Simulation summary

DFT (r2SCAN) predicts that FeSO₄ (Pmn2₁) (remark: not the ground state; doubtful) has a calculated widest band gap in the vicinity of the Fermi level of 1.525 eV.

GAM gives In₈P₅As₂Sb (Amm2) a calculated widest band gap in the vicinity of the Fermi level of 0.302 eV and a calculated HOMO-LUMO gap of 0.302 eV.

hybrid DFT (HSE06) gives SnGe₂Te₃ (P3m1) a calculated widest band gap in the vicinity of the Fermi level of 0.636 eV and a calculated HOMO-LUMO gap of 0.636 eV.

hybrid DFT (HSE06) gives a nitrogen atom occupying a sulfur lattice site (N_S) in ReSSe (I4̄m2) (1 in 8) a calculated widest band gap in the vicinity of the Fermi level of 0.887 eV and a calculated HOMO-LUMO gap of 0.000 eV. In the lab, undoped ReSSe (alloy, P-1) shows an optical gap of 1.39 eV (exciton peak in optical absorption).